Computed values

Formula  Symmetry  Case  expt.  Functional  Volume [Å³/atom]
cubic Ag2Te  F-43m  P = 2 GPa  Ag2Te (P21/c) at ambient pressure: volume 22.61 Å³/atom (diffraction)  GGA-PBE  23.6
Ti  Fm-3m  -  Ti (P63/mmc): volume 17.66 Å³/atom (diffraction)  GGA-PBE  17.3
Ga5YN6  Cm  -  -  GGA-PBEsol  12.3
tetragonal Ba2ZrHfO6  P4/mmm  -  -  MACE-MPA-0 (machine-learned potential)  15.1
rhombohedral In2O3  -  -1% biaxial strain parallel to (11-20)  unstrained In2O3 (R-3c): volume 12.61 Å³/atom (diffraction)  PBE+D3(BJ)  13.1
Cs2SnI6 double perovskite  -  -  volume 43.67 Å³/atom (293 K, diffraction)  PET-OMat-S (machine-learned potential)  48.7
tetragonal ordered Sc0.75Al0.25N  P4/mmm  -  -  LDA  10.3
rhombohedral Cd  R-3m  -  Cd (P63/mmc): volume 21.59 Å³/atom (diffraction)  PW91  22.8
CsPbCl2Br perovskite  P4/mmm  -1.2% biaxial strain parallel to (100)  -  PET-OMAD-S+D3(BJ) (machine-learned potential)  35.0
rhombohedral ordered Ga0.5Al0.5P  R3m  -4.5% biaxial strain parallel to (0001)  -  GFN1-xTB (tight binding)  21.5
In3AlN4  Pm  -  -  GGA-PBE  14.5
hexagonal Sc2AlAs3  P-6m2  -  -  SevenNet-l3i5 (machine-learned potential)  20.4
NaCl-type LaSb  -  -  volume 34.35 Å³/atom (diffraction)  r²SCAN  35.3
trigonal GeSc4Te7  P-3m1  -  -  vdW-DF  32.3
tetragonal SnZnO2  P4mm  -  -  PBE+D3(BJ)  16.7
orthorhombic MgSnO3  Pnma  -  -  GGA-PBEsol  11.0